Computed values

Task: estimate the DFT (PBEsol) result for LuZn (Pm-3m, cubic) (lattice fixed to that of ZrZn).
Answer: electronic density of states near the Fermi level (within about 0.2 eV) 0.942 states/eV per atom, average band velocity magnitude at EF 3.365 10⁵ m/s, direction-averaged Drude plasma frequency 4.746 eV and direction-averaged ρλ 9.662 10⁻¹⁶ Ω m²

Q: What does DFT (PBEsol) give for ordered Ti2Si0.5Sn0.5 (C2/m, monoclinic)?
A: The bulk modulus B is 134 GPa.

Q: What does SCAN give for CsZnSb (R3m)?
A: The computed Eg (direct) is 0.457 eV.

Q: What does HSE06 hybrid DFT give for KTaO3 (Pm-3m) (+1.2% shear strain between [001] and [110])?
A: The computed Eg (direct) is 4.182 eV, the strain energy is 0.623 meV per atom and the stress in shear is 1.314 GPa.
Experiment gives unstrained KTaO3 (Pm-3m) a smallest direct gap of 4.35 eV (single crystal, spectroscopic ellipsometry).

Q: What does PET-OMat-S (machine-learned potential) give for NiCo2Sn2 (P3m1, trigonal)?
A: The volume is 15.7 Å³/atom.

Q: What does PET-MAD-S 1.6 (machine-learned potential) give for Hf2ZrSe6 (Cm, monoclinic)?
A: The formation enthalpy is -1.48 eV atom⁻¹.

Task: estimate the r2SCAN+rVV10 result for Zr2NbRuN4 (Pmm2, orthorhombic).
Answer: formation enthalpy -1.19 eV atom⁻¹

Task: estimate the DFT (PBEsol) result for Nb2CdC (P63/mmc).
Answer: stiffness matrix element C33 256.6 GPa, stiffness matrix element C44 87.86 GPa, VRH Poisson's ratio 0.261, polycrystalline P-wave velocity 5.860 km/s, transverse sound velocity vt of the polycrystalline aggregate 3.333 km/s and Debye temperature (elastic) 443.2 K

Task: estimate the r2SCAN meta-GGA result for Ag4SnSb (P4/mmm, tetragonal) (remark: doubtful).
Answer: electronic density of states near the Fermi level (within about 0.2 eV) 0.334 states/eV per atom

Q: What does r2SCAN meta-GGA give for Mg2Sc2Ni (Fmmm, orthorhombic) (remark: doubtful: the k-mesh, or the interpolation on it, may be too coarse)?
A: The cell length a is 4.475 Å, the b lattice parameter is 4.479 Å, the unit-cell edge length c is 20.22 Å, the theoretical density is 3.232 g cm⁻³, the average nearest-neighbor distance is 2.889 Å and the average distance d_avg from Mg to the 12 nearest atoms is 3.210 Å.

Q: What does r2SCAN meta-GGA give for RbCaSbI6 (P312, trigonal)?
A: The volume is 48.7 Å³/atom.

Q: What does r2SCAN+rVV10 give for VMoSi2 (Pmm2) (remark: without LO-TO splitting)?
A: The highest phonon wavenumber at q = 0 (without LO–TO splitting) is 450 1/cm.

Q: What does r2SCAN+rVV10 give for ordered Ga0.6In0.4P0.8Sb0.2 (Cm, monoclinic)?
A: The computed Eg (direct) is 1.102 eV.

Q: What does HSE06 hybrid DFT give for Ti2HfN3 (Immm, orthorhombic) (remark: without LO-TO splitting)?
A: The highest phonon wavenumber at q = 0 (without LO–TO splitting) is 597 1/cm.

Q: What does r2SCAN+rVV10 give for Zn2ScNO2 (Cmc21, orthorhombic)?
A: The computed Eg (direct) is 2.560 eV.

Task: estimate the DFT-LDA result for NaBC (P63/mmc, hexagonal).
Answer: volume 9.1 Å³/atom

Task: estimate the r2SCAN meta-GGA result for Ba2Mg2Bi2O (P63/mmc, hexagonal).
Answer: lowest optical phonon frequency at Γ (imaginary shown as negative) 34.08 1/cm, orientation-averaged phonon thermal conductivity at 300 K 2.841 W m-1 K-1, phonon thermal conductivity perpendicular to the c-axis at 300 K 2.956 W m-1 K-1, phonon thermal conductivity along the c-axis at 300 K 2.612 W m-1 K-1 and average lattice thermal conductivity of the isotopically pure crystal at 300 K 2.855 W m-1 K-1

Q: What does PET-MAD-S 1.6 (machine-learned potential) give for Y2In2S (R-3m, rhombohedral) (+2% biaxial strain in (0001), no Poisson relaxation) (remark: without LO-TO splitting)?
A: The highest phonon wavenumber at q = 0 (without LO–TO splitting) is 298 1/cm.

Q: What does r2SCAN meta-GGA give for Ta5In3 (Cmmm, orthorhombic)?
A: The electronic density of states near the Fermi level (within about 0.2 eV) is 0.523 states/eV per atom.

Task: estimate the r2SCAN meta-GGA result for In3SbS3 (Cm).
Answer: ⟨dNN⟩ (Sb site, 4-fold coordination) 2.784 Å

Q: What does WC give for NaBaLaCl6 (P3, trigonal) (lattice fixed to that of NaBaLaBr6)?
A: The computed energy gap is 3.62 eV.

Task: estimate the r2SCAN+rVV10 result for IrCuAl2 (Cmme, orthorhombic) (remark: doubtful: it includes the strain energy of another functional's geometry).
Answer: formation enthalpy -0.73 eV atom⁻¹

Q: What does DD-r2SCANH give for Na2HgCl3I (P1, triclinic) (lattice fixed to that of Ag2HgCl3I)?
A: The computed energy gap is 5.09 eV.

Q: What does SCAN give for ZrTi2B6 (R-3m, rhombohedral) (remark: doubtful: it includes the strain energy of another functional's geometry)?
A: The formation enthalpy is -1.04 eV atom⁻¹.

Q: What does sX-LDA give for ordered Hg0.375Cd0.625S0.625Se0.375 (P3m1, trigonal)?
A: The computed Eg (direct) is 0.541 eV.

Task: estimate the optB88-vdW result for ZrIrCu (Cmcm, orthorhombic).
Answer: electronic density of states near the Fermi level (within about 0.2 eV) 0.560 states/eV per atom

Task: estimate the DFT-LDA result for RbK2Bi (Fm-3m, cubic).
Answer: formation enthalpy -0.44 eV atom⁻¹

Q: What does HSE06 hybrid DFT give for SrAg2Au2 (I4/mmm, tetragonal)?
A: The computed energy gap is 0.00 eV.

Task: estimate the r2SCAN meta-GGA result for Sn3Si4C3 (R3m) (+3% biaxial strain in the (0001) plane).
Answer: cell length a 3.763 Å, unit-cell edge length c 45.99 Å, theoretical density 4.456 g cm⁻³, average nearest-neighbor distance 2.084 Å, minimum first-shell distance around Sn 2.288 Å and longest Sn–X distance (X = first-shell neighbor) 2.818 Å

Task: estimate the SevenNet-0 (machine-learned potential) result for ordered Ga0.75Al0.25As0.25Sb0.75 (Pmm2, orthorhombic) (+2.4% (100) biaxial strain) (remark: without LO-TO splitting).
Answer: highest phonon wavenumber at q = 0 (without LO–TO splitting) 289 1/cm

Q: What does PET-OMat-S (machine-learned potential) give for Mn2OSe (I-42d, tetragonal) (remark: not the ground state)?
A: The polycrystalline shear modulus in the Voigt-Reuss-Hill approximation is 14.93 GPa, the E_Hill is 41.84 GPa, the stiffness matrix element C11 is 86.91 GPa, the stiffness matrix element C12 is 65.70 GPa, the stiffness matrix element C13 is 67.21 GPa and the stiffness matrix element C33 is 70.26 GPa.

Q: What does TASK give for ZrSnO4 (Pc, monoclinic)?
A: The computed Eg (direct) is 4.731 eV.